{"compound": "Na8Si7O18", "space_group": "R-3m", "method": "DFT-r2SCAN", "ΔEf [eV/atom]": -2.67}
{"compound": "PbGe3Se4", "space_group": "Pm", "method": "r²SCAN+rVV10", "ΔEf [eV/atom]": -0.30}
{"compound": "MnCaSi2O6", "space_group": "C2/c", "method": "r²SCAN+U", "ΔEf [eV/atom]": -3.04, "lab value": "formation enthalpy -2947.2 kJ/mol (clinopyroxene, 298 K)"}
{"compound": "AcAgOS", "space_group": "P4/nmm", "method": "DFT-r2SCAN", "ΔEf [eV/atom]": -2.22}
{"compound": "Cu2CdSnTe2Se2", "space_group": "Fmm2", "method": "r²SCAN+rVV10", "ΔEf [eV/atom]": -0.32}
{"compound": "In12SrO19", "space_group": "P6_3/mmc", "method": "DFT-r2SCAN", "ΔEf [eV/atom]": -1.86}
{"compound": "Pd9Mn2Sc", "space_group": "P4/mmm", "method": "DFT-r2SCAN", "ΔEf [eV/atom]": -0.53}
{"compound": "LiAsF6·3H2O", "space_group": "P63mc", "method": "r²SCAN+rVV10", "ΔEf [eV/atom]": -1.81}
{"compound": "RuZn3", "space_group": "I4/mmm", "method": "DFT-r2SCAN", "ΔEf [eV/atom]": -0.17}
{"compound": "Tc2Si", "space_group": "Pnma", "method": "DFT-r2SCAN", "ΔEf [eV/atom]": -0.24}
{"compound": "Ga2FeHf6", "space_group": "P-62m", "method": "DFT-r2SCAN", "ΔEf [eV/atom]": -0.33}
{"compound": "Hf2N2S", "space_group": "Immm", "method": "HSE06+D3", "ΔEf [eV/atom]": -1.88}
{"compound": "Sc5SiSe5", "space_group": "Cm", "method": "DFT-r2SCAN", "ΔEf [eV/atom]": -1.71}
{"compound": "β-molybdenum monoboride", "method": "optB86b-vdW", "ΔEf [eV/atom]": -0.50, "lab value": "MoB (I41/amd): formation enthalpy -104 kJ/mol, or -0.538 eV per atom (at 298 K)"}
{"compound": "Sr2GeSe2S2", "space_group": "Ama2", "method": "DFT-r2SCAN", "ΔEf [eV/atom]": -1.59}
{"compound": "full-Heusler SnMnNi2", "method": "DFT-r2SCAN", "ΔEf [eV/atom]": -0.23, "lab value": "formation enthalpy -119 kJ/mol (give or take 0.03, by high-temperature direct reaction calorimetry)"}
{"compound": "BiAsTe3", "space_group": "R3m", "method": "HSE06+D3", "ΔEf [eV/atom]": -0.10}
{"compound": "ZnAg2SiTeSe3", "space_group": "Cm", "method": "DFT-r2SCAN", "ΔEf [eV/atom]": -0.37}
{"compound": "Zn7Ni5Y", "space_group": "Imm2", "method": "DFT-r2SCAN", "ΔEf [eV/atom]": -0.30}
{"compound": "ordered HgTe0.75Se0.25", "space_group": "P-4m2", "method": "r²SCAN+rVV10", "ΔEf [eV/atom]": -0.17}
{"compound": "Al3TiY2", "space_group": "R-3m", "method": "DFT-r2SCAN", "ΔEf [eV/atom]": -0.49}
{"compound": "Co7Fe3", "space_group": "P4/mmm", "method": "DFT-r2SCAN", "ΔEf [eV/atom]": -0.13}
{"compound": "Ru2Tb5Te2", "space_group": "Cmce", "method": "DFT-r2SCAN", "ΔEf [eV/atom]": -0.92}
{"compound": "GaGeO3", "space_group": "P-31m", "method": "DFT-HSE06", "ΔEf [eV/atom]": -1.71}